AgAlO2 (P63/mmc, #194), +2% (0001) biaxial strain by r2SCAN (remark: without LO-TO splitting) => highest zone-center phonon frequency 782 cm-1; vs experimental value: unstrained AgAlO2 (3-layer polytype, R-3m): highest zone-centre phonon 711 cm⁻¹ (powder, Raman)
ZnO, uniaxial strain ε = +1% along [1-100] by HISS (remark: without LO-TO splitting) => highest zone-center phonon frequency 573 cm-1; vs experimental value: unstrained ZnO (P63mc): highest zone-centre phonon 551.7 cm⁻¹ (single crystal, 10 K, inelastic neutron scattering)
CuAlSn2O6 (R3), at 4 GPa by SevenNet-0 (machine-learned potential) (remark: without LO-TO splitting) => highest zone-center phonon frequency 657 cm-1
cubic CsCdCl3 (Pm-3m, #221), +4.5% (001) biaxial strain, out-of-plane dimension fixed by r2SCAN (remark: without LO-TO splitting) => highest zone-center phonon frequency 220 cm-1
SrCuGa3 (I4mm, #107) by PBEsol (remark: without LO-TO splitting) => highest zone-center phonon frequency 206 cm-1
SnTeS4 (P2/m) by BEEF-vdW (remark: without LO-TO splitting) => highest zone-center phonon frequency 316 cm-1
SrCa2Au3 (P4/mmm, #123) by PBEsol (remark: without LO-TO splitting) => highest zone-center phonon frequency 200 cm-1
ordered Na0.5Li0.5SnI3 (R3, #146) by r2SCAN (remark: without LO-TO splitting) => highest zone-center phonon frequency 177 cm-1
pyrite-type ZnO2 by PET-MAD-S 1.6 (machine-learned potential) (remark: without LO-TO splitting) => highest zone-center phonon frequency 880 cm-1
LiI (P-3m1) by HSE06+D3 (remark: without LO-TO splitting) => highest zone-center phonon frequency 289 cm-1; vs experimental value: LiI (Fm-3m): highest zone-centre phonon 144 cm⁻¹ (film, far-infrared transmission)
β-WB by r2SCAN (remark: without LO-TO splitting) => highest zone-center phonon frequency 668 cm-1
La3AuS6 (P-1, #2), -3.6% (001) biaxial strain, out-of-plane dimension fixed by HSE06 (remark: without LO-TO splitting) => highest zone-center phonon frequency 385 cm-1